Within r2SCAN, Tl3Co4F13 (space group I4/mmm) is found to have a magnetic moment per atom of 0.00 Bohr magnetons per atom.
La2GaAlO6 (space group C2/m) was studied in DD-r2SCANH with spin-orbit coupling, where its theoretical band gap equals 6.22 eV.
Within r2SCAN+rVV10, Heusler Ni2MnSn (space group Fm-3m) is found to have a magnetic moment per atom of 1.10 Bohr magnetons per atom. Experiment gives it a saturation moment per atom of 1.012 μB (saturation magnetisation).
Within r2SCAN+U, MnCr2O5 (space group Cc) is found to have a density of 5.06 g/cm3.